Calculations on ZrPt5Si (P4/mmm) with r²SCAN yield a net spin moment of 0.00 μB/atom. With r2SCAN+rVV10, we obtain for ordered GeTe0.8Se0.2 (I4/mmm, tetragonal) a net spin moment of 0.00 μB/atom. With r²SCAN, we obtain for Ta2MnFe3 (P63/mmc) a net spin moment of 0.35 μB/atom. Calculations on double perovskite Ba2NiOsO6 with r²SCAN yield a net spin moment of 0.40 μB/atom. Measurements on Ba2NiOsO6 (P-3m1) find a saturation moment per atom of 0.071 μB (powder, 5 K, SQUID isothermal magnetization). With r2SCANh, we obtain for Lu8Bi7NbO32 (C2) a net spin moment of 0.00 μB/atom. With r2SCAN+rVV10, we obtain for LuTaO4 (Pbcn) a net spin moment of 0.00 μB/atom. With r²SCAN, we obtain for Ho2Ni3Ga5 (Cmc21, orthorhombic) (remark: 4f moments left out) a net spin moment of 0.00 μB/atom. With PBEsol, we obtain for HfIrGa (P-62m, hexagonal) a net spin moment of 0.00 μB/atom. With PBEsol, we obtain for ordered Hf0.5Ti0.5N (R-3m, rhombohedral) a net spin moment of 0.00 μB/atom. Calculations on GaSe (P-6m2) with r2SCAN+rVV10 yield a net spin moment of 0.00 μB/atom. With r²SCAN, we obtain for LiCu2SbS4 (I-42m, tetragonal) a net spin moment of 0.00 μB/atom. Calculations on ordered Mg0.4Hg0.2Zn0.4Se (Cm, monoclinic) with r2SCAN+rVV10 yield a net spin moment of 0.00 μB/atom.